Simulation summary

Formula & Space group & System & Functional & Remark & Top optical phonon [cm-1] & observed \\
\hline
Pt2CuZn & P4/mmm & - & LDA & without LO-TO splitting & 236 & - \\
CuF$_{3}$ & #182 & - & PBEsol+D3(BJ) & without LO-TO splitting & 539 & - \\
Al$_{2}$BaS$_{4}$ & #97 & - & r²SCAN & without LO-TO splitting & 517 & - \\
CaRhNiSi2 & I-4m2 & - & HSE06 & without LO-TO splitting & 382 & - \\
ordered In$_{0.5}$Al$_{0.5}$P & #122 & - & GFN1-xTB (tight binding) & without LO-TO splitting & 406 & - \\
SrLaZnNbO6 & P1 & - & HSE06 & doubtful; without LO-TO splitting & 786 & - \\
Ti3CN2 & I4/mmm & - & r²SCAN & without LO-TO splitting & 633 & - \\
AuLa$_{2}$ & #164 & - & r²SCAN & without LO-TO splitting & 102 & - \\
NiV$_{5}$ & #10 & (001) in-plane biaxial strain of +1% & GGA-PBEsol & doubtful: it relaxed to a cell whose proportions differ from the given one's by over 8%; without LO-TO splitting & 300 & - \\
CdLiNaO$_{2}$ & #156 & (11$\bar{2}$0) in-plane biaxial strain of -3% & r2SCAN+D4 & without LO-TO splitting & 519 & - \\
rock-salt YN & #225 & (001) in-plane biaxial strain of +1.5% & vdW-DF & without LO-TO splitting & 223 & - \\
TlHGeF6 & P1 & - & GGA-PBEsol & without LO-TO splitting & 2154 & - \\
GaIn$_{3}$Sc$_{4}$Sr$_{4}$ & #107 & ε_[110] = +1%, uniaxial & GGA-PBEsol & without LO-TO splitting & 223 & - \\
CsAuF6 & R-3 & -2% biaxial strain in the (10-10) plane & GGA-PBEsol & without LO-TO splitting & 615 & unstrained CsAuF6 (R-3): highest zone-centre phonon = 640 cm⁻¹ (powder, infrared absorption) \\
Au$_{5}$Ta & #12 & (001) in-plane biaxial strain of +1.5% & r²SCAN & without LO-TO splitting & 153 & - \\
RhCoF$_{6}$ & #148 & - & r²SCAN & without LO-TO splitting & 542 & - \\
Ga$_{2}$NAs & #115 & under +3% shear between [110] and [001] & GGA-PBEsol & without LO-TO splitting & 506 & - \\
RhLaH$_{6}$ & #166 & - & PET-OMAD-S (machine-learned potential) & doubtful: it relaxed to a cell whose proportions differ from the given one's by over 8%; without LO-TO splitting & 2021 & - \\
Sn$_{2}$NiAuPd & #156 & - & PET-OMat-S (machine-learned potential) & without LO-TO splitting & 198 & - \\
SnLi$_{2}$GeSe$_{3}$S & #8 & (100) in-plane biaxial strain of -0.8% & r²SCAN & without LO-TO splitting & 361 & - \\
Cu$_{3}$Y$_{2}$Si & #166 & - & GGA-PBEsol & without LO-TO splitting & 264 & - \\
BiSc$_{2}$O$_{2}$ & #139 & keeping the Y$_{2}$BiO$_{2}$ lattice & SevenNet-0 (machine-learned potential) & without LO-TO splitting & 342 & - \\
NiCoHfSi$_{2}$ & #119 & - & PET-OMat-S (machine-learned potential) & without LO-TO splitting & 508 & - \\
Zr$_{2}$PtS$_{3}$Se$_{3}$ & #156 & - & r2SCAN+D3(BJ) & without LO-TO splitting & 334 & - \\
RuO2 & P42/mnm & - & r²SCAN & without LO-TO splitting & 711 & highest zone-centre phonon = 715 cm⁻¹ (rutile, B2g, highest of Raman-active modes only, Raman scattering) \\
CdAu$_{2}$I$_{4}$ & #121 & - & B3LYP+SOC & without LO-TO splitting & 128 & - \\
CuAg$_{2}$PSe$_{4}$ & #82 & - & r²SCAN & without LO-TO splitting & 366 & - \\
ordered Ba$_{0.25}$Sr$_{0.75}$O & #221 & under biaxial strain of +2% in the (001) plane, other dimensions fixed & HSE06 & without LO-TO splitting & 303 & - \\
Ba$_{2}$KSbO$_{5}$ & #71 & keeping the KBa$_{2}$BiO$_{5}$ lattice & r²SCAN & without LO-TO splitting & 585 & - \\
LaSc$_{2}$Ba & #123 & - & GGA-PBEsol & without LO-TO splitting & 165 & - \\
K2BrCl & Cmmm & - & r²SCAN & without LO-TO splitting & 160 & - \\
ZrLaC & #59 & - & PET-OMat-S (machine-learned potential) & without LO-TO splitting & 460 & - \\